Crystal	Symmetry	Case	Theory	Remark	Result	experiment
hexagonal lithium lanthanum nickel germanide Li3La3Ni2Ge	No. 189	(11-21) facet, spin polarisation off	r2SCAN	-	E_surf 0.88 J/m²	-
tetragonal Mn15Ge5C4	No. 83	-	r2SCAN	-	theoretical band gap 0.00 eV	-
cubic TcIn26P26Se	No. 216	-	r2SCAN+rVV10	-	calculated density 4.78 g/cc; atomization energy per atom 3.47 eV/atom	-
orthorhombic calcium tantalum oxide CaTa2O6	No. 60	-	r2SCAN	-	cell volume per atom 12.6 A^3/atom	CaTa2O6 (Pnma): volume = 12.41 Å³/atom (diffraction)
hexagonal magnesium nickel boride MgNi3B2	No. 180	(11-20) facet, spin polarisation off	r2SCAN	-	vacuum work function 4.43 eV	-
B5As3S3	Pna21	-	r2SCAN+rVV10	-	calculated density 4.06 g/cc; energy relative to competing phases 62 meV atom⁻¹; atomization energy per atom 4.79 eV/atom	-
monoclinic AgInGeSe2S2	No. 5	(0 1 1) facet	r2SCAN	may be polar	E_surf 0.48 J/m²	-
hexagonal titanium gallium oxide Ti2Ga2O	No. 194	-	r2SCAN	-	net magnetic moment μ 0.00 Bohr magnetons per atom	-
CuTcO4	P63mc	-	r2SCAN+U+rVV10	-	net magnetic moment μ 0.00 Bohr magnetons per atom	-
Lu2Si3O3N4	P-421m	-	r2SCAN	-	theoretical band gap 3.09 eV	-
CsAg2VSe3S	P1	-	r2SCAN	-	cell volume per atom 32.5 A^3/atom	-
orthorhombic hafnium tantalum nitride HfTa2N5	No. 63	-	r2SCAN	-	calculated density 9.53 g/cc; energy relative to competing phases 176 meV atom⁻¹; atomization energy per atom 7.00 eV/atom; electronic DOS g(EF) 0.40 per eV per atom	-
tetragonal Mg3Zn3Te4Se2	No. 115	H_i	the study of a defect (r2SCAN, against HSE06's band edges)	-	formation energy of the defect with the Fermi level at mid-gap, under growth conditions that favour it 1.50 eV	-
triclinic LiHgAl3Si3O12	No. 2	-	r2SCAN	-	shear modulus 76 GPa; Young's modulus (Y) 193 GPa	-
Hf2AlC MAX phase	-	-	r2SCAN	-	net magnetic moment μ 0.00 Bohr magnetons per atom	-
monoclinic NaCaO(OH)	No. 4	-	r2SCAN+rVV10	-	enthalpy of formation -2.17 eV/atom	-
monoclinic yttrium bismuth oxide YBiO4	No. 13	(1 1 0) facet	r2SCAN	-	E_surf 1.02 J/m²	-
HgBe7Te8	P1	interstitial H	r2SCAN, against HSE06's band edges	-	donor level below the CBM 1.76 eV; distance of the deepest charge transition level from the closer band edge 0.68 eV; defect acceptor level above the valence band edge 0.68 eV; formation energy of interstitial H⁺ with the Fermi level at the valence band maximum 1.40 eV	-
monoclinic Sc3SiTe2	No. 12	-	r2SCAN	-	enthalpy of formation -1.20 eV/atom	-
Tl2Ga2Se3S	Fmm2	-	r2SCAN	-	cell volume per atom 26.1 A^3/atom	-
monoclinic platinum gallium silicide Pt3Ga2Si4	No. 12	(1 1 -1) facet	r2SCAN	-	E_surf 1.03 J/m²	-
Ti4N5	I4/m	-	PBEsol	-	cell volume per atom 10.0 A^3/atom	-
tetragonal Sr4SmAsS4	No. 87	-	r2SCAN+rVV10	-	calculated density 4.32 g/cc; energy relative to competing phases 60 meV atom⁻¹	-
LiPt2Al	P4/mmm	-	r2SCAN	-	net magnetic moment μ 0.00 Bohr magnetons per atom	-